r²SCAN, of the electrons alone predicts that RbNaZn2P2 (space group Pmma) has a RI of 2.709 and a birefringence magnitude of 0.816. DFT (r2SCAN) predicts that hexagonal B$_{2}$BaC$_{6}$ (space group P6/mmm) has a mean atomic volume of 13.5 Å^3/atom. Boltzmann equation in PET-MAD, on a structure that the potential relaxed and DFT didn't predicts that tetragonal Cu$_{2}$Li$_{2}$N$_{2}$Sr (space group I4$_{1}$/amd) (temperature: 300) has a mean lattice thermal conductivity κ$_{L}$ at 300 K (BTE, machine learning potential) of 8.62 W/mK, a κ$_{L}$ along the highest-κ$_{L}$ direction (BTE, MLIP, 300 K) of 11.57 W/mK, a κ$_{L}$ along the lowest-κ direction at 300 K (MLIP, BTE) of 2.72 W/mK, a ratio of maximum to minimum directional lattice thermal conductivity at 300 K from the Boltzmann transport equation with a machine learning interatomic potential of 4.26, a mean lattice contribution to the thermal conductivity at 300 K with all elements monoisotopic (Boltzmann equation, machine-learnt potential) of 8.93 W/mK and a mean relative phonon linewidth at 300 K (BTE, machine-learning potential) of 1.9 %. DFT (r2SCAN) predicts that tetragonal AgKPt (space group P4/mmm) has a density of 5.54 g/cm³, an energy above the convex hull of competing phases of 773 meV per atom, an E$_{coh}$ of 2.53 eV atom⁻¹ and a Fermi-level density of states of 0.98 per eV per atom. DFT (r2SCAN) predicts that rhombohedral CN$_{3}$Ti$_{4}$ (space group R$\bar{3}$m) has a formation enthalpy of -1.72 eV atom⁻¹. DFT (r2SCAN) gives orthorhombic AgHg (space group Pnma) a density of 12.92 g/cm³, an energy above the convex hull of competing phases of 48 meV per atom, an E$_{coh}$ of 1.62 eV atom⁻¹ and a Fermi-level density of states of 0.31 per eV per atom. r²SCAN+rVV10 predicts that rhombohedral AlHf$_{2}$N$_{3}$ (space group R3m) has a formation enthalpy of -1.65 eV atom⁻¹. r²SCAN+rVV10 predicts that orthorhombic Na$_{4}$O$_{12}$Si$_{5}$ (space group Ima2) has a frequency of the lowest-lying optic mode at the zone centre of 37 cm-1 and a highest optical phonon frequency for q → 0 including the nonanalytic term of 1282 cm-1. DFT (r2SCAN) predicts that tetragonal KPd$_{2}$Sb$_{2}$ (space group I4/mmm) has a mean atomic volume of 24.1 Å^3/atom. DFT (r2SCAN) gives double perovskite Ba$_{2}$O$_{6}$SbY (space group Fm$\bar{3}$m) an electron effective mass of 0.44 mₑ. DFT (r2SCAN) gives orthorhombic B$_{2}$BiO$_{6}$Rb (space group Ama2) a static ε$_{r}$ of 9.6. DFT (PBEsol) predicts that tetragonal PdZr$_{2}$ (space group I4/mcm) has a mean atomic volume of 19.5 Å^3/atom. In experiments on PdZr2 (I4/mmm), the volume is 19.87 Å³/atom (diffraction). r²SCAN+rVV10 gives Li2SiO3 (space group Cmc21) a frequency of the lowest-lying optic mode at the zone centre of 210 cm-1, a highest optical phonon frequency for q → 0 including the nonanalytic term of 1151 cm-1 and an average polar-mode frequency ⟨ω⟩ of 429 cm-1. G₀W₀@r²SCAN predicts that monoclinic BrCl$_{3}$Pb (space group C2/m) has a computed difference between the direct and fundamental G0W0 band gaps without excitonic effects of 0.15 eV. DFT (r2SCAN) predicts that Li5Ba2Cu4 (space group R3m) has a computed VBM–CBM gap of 0.00 eV. isotropic Eliashberg theory in PBEsol gives hexagonal BaHgPd (space group P6$_{3}$/mmc) a superconducting transition temperature from isotropic Eliashberg theory of 0.0 K.